tetragonal SnGeO$_4$ (I$\bar{4}$) (on the lattice of SnSiO4) was studied in PBE (remark: doubtful), where its orientationally averaged effective hole mass (harmonic average) equals 4.065 m₀. Within SevenNet-l3i5 (machine-learned potential), Al2SiO5 (C2/c) is found to have a structural energy difference relative to the Pnma form of 90.15 meV/atom. Within PBE, MgZn3O4 (R3m) (-1% biaxial strain in the (10-10) plane) is found to have an orientationally averaged effective hole mass (harmonic average) of 0.583 m₀, a strain energy of 1.553 meV/atom and an average in-plane normal stress (+ tensile, − compressive) of -1.861 GPa. cubic NbN (Fm$\bar{3}$m) was studied in PBE (remark: doubtful: it includes the strain energy of another functional's geometry), where its E$_f$ equals -0.98 eV per atom. As measured, NbN (hexagonal) has a formation enthalpy of -56.8 kcal/mol. wurtzite CuI (P63mc) was studied in r2SCAN, where its calculated min. direct gap equals 1.666 eV. Experimentally, CuI (F-43m) has a band gap of 2.95 eV (298 K). Within PET-OMat-S (machine-learned potential), ZrWZn6 (P4/mmm) (remark: without LO-TO splitting) is found to have a highest-frequency Γ mode without LO–TO splitting of 232 cm-1. Within rSCAN, tetragonal GeSb$_2$Te$_4$ (I$\bar{4}$m2) is found to have an E$_f$ of 0.02 eV per atom. When GeSb2Te4 (phase not stated) is measured, the formation enthalpy is -92 kJ/mol. Within r2SCAN, D023 TiAl$_3$ (I4/mmm) is found to have an average volume per atom of 15.5 Å³ per atom. tetragonal AgIn$_3$ (I4/mmm) was studied in r2SCAN, where its mean density of states in a window of roughly ±0.2 eV centred on E$_F$ equals 0.388 states/eV per atom and its Fermi-surface average of v$_F$ equals 13.25 10⁵ m/s. Within GW (G0W0 from PBE), 2H-SnS$_2$ (-0.5% uniaxial strain along [1-100]) is found to have a calculated min. direct gap of 2.644 eV. When unstrained SnS2 (CdI2 type, P-3m1) is measured, the smallest direct gap is 2.88 eV (single crystal, forbidden direct transitions, optical absorption). tetragonal Sb$_2$Te (P4/nmm) was studied in MACE-MPA-0 (machine-learned potential) (remark: doubtful: it includes the strain energy of another functional's geometry), where its E$_f$ equals 0.18 eV per atom. Within GLLB-SC, monoclinic HfGeSiN$_4$ (Pm) is found to have an orientationally averaged effective hole mass (harmonic average) of 1.587 m₀. Within SCAN, Ni4SiGe3 (Pmn21) (+3% uniaxial strain along [001]) is found to have a calculated band gap of 0.00 eV. Within r2SCAN+rVV10, trigonal Zr$_2$S$_3$Se (P3m1) is found to have an average volume per atom of 23.5 Å³ per atom. Within SevenNet-0 (machine-learned potential), FeOsBi2I2 (P2/m) (-1.5% biaxial strain in the (100) plane) is found to have an average volume per atom of 26.2 Å³ per atom. Within revPBE, monoclinic ScCu$_2$InO$_4$ (P2/m) (+0.5% biaxial strain in the (001) plane) is found to have a CBM effective mass of 0.63 m₀. Within optB88-vdW, Ge8SSe7 (Cm) (+2.4% biaxial strain in the (001) plane) (remark: doubtful) is found to have an orientationally averaged effective hole mass (harmonic average) of 0.493 m₀. orthorhombic Ag$_3$Cl$_2$Br (Immm) was studied in PBE (remark: doubtful), where its orientationally averaged effective hole mass (harmonic average) equals 0.694 m₀. Within LDA (VWN), tetragonal LuIn$_2$Al (P4/mmm) (on the lattice of LuIn2Ga) (remark: doubtful: the k-mesh, or the interpolation on it, may be too coarse) is found to have a mean density of states in a window of roughly ±0.2 eV centred on E$_F$ of 0.456 states/eV per atom and a Fermi-surface average of v$_F$ of 6.480 10⁵ m/s. hexagonal WMoS$_2$Se$_2$ (P$\bar{6}$m2) was studied in PBE+D3(BJ), where its incompressibility equals 60 GPa. Within revPBE+D3(BJ), CsRbGe2Cl6 (Pm) (+1.6% uniaxial strain along [100]) is found to have a calculated band gap of 3.79 eV. cubic Y$_3$ScCu$_4$ (Im$\bar{3}$m) (+1.5% biaxial strain in the (001) plane) was studied in PBE, where its theoretical density equals 5.729 g cm⁻³, its nearest-neighbor distance averaged over all atoms equals 2.987 Å, its shortest bond length from Y to its first coordination sphere equals 2.987 Å, its maximum first-shell bond length around yttrium equals 2.987 Å and its strain perpendicular to the (001) plane equals -1.401 %. tetragonal Re$_5$As$_4$ (I4/m) was studied in PET-OMAD-S (machine-learned potential), where its incompressibility equals 141 GPa. Within PBE+D3(BJ), monoclinic NbWMo$_2$S$_8$ (Cm) is found to have an E$_f$ of -1.04 eV per atom. Within HSE06, tetragonal Al$_2$AsSb (P$\bar{4}$m2) is found to have a calculated band gap of 1.43 eV. trigonal ScB$_5$N$_6$ (P3m1) was studied in MACE-MPA-0 (machine-learned potential), where its min. optical phonon freq. at Γ (imag. as negative) equals 69.40 cm-1. Within optB88-vdW, monoclinic AuMnV$_2$O$_7$ (C2) is found to have a highest spin moment of any atom of 3.480 μ_B. cubic CsAlO$_2$ (Fd$\bar{3}$m) was studied in PBEsol, where its average volume per atom equals 16.7 Å³ per atom. In the lab, CsAlO2 (Fd-3m) shows a volume of 16.60 Å³/atom (diffraction). Within r2SCAN, tetragonal NaLaTi$_2$O$_6$ (P4/mmm) is found to have a calculated min. direct gap of 2.595 eV. Pd3TeSe5 (P3m1) (on the lattice of Pt3TeSe5) was studied in LDA, where its mean density of states in a window of roughly ±0.2 eV centred on E$_F$ equals 0.425 states/eV per atom. tetragonal ErMn$_2$F$_8$ (I$\bar{4}$2m) was studied in PBE+U, where its E$_f$ equals -3.40 eV per atom. α-Si$_3$N$_4$ (+0.8% biaxial strain in the (0001) plane) was studied in PET-MAD-S 1.6+D3(BJ) (machine-learned potential), where its average volume per atom equals 10.5 Å³ per atom. When unstrained Si3N4 (P31c) is measured, the volume is 10.49 Å³/atom (diffraction).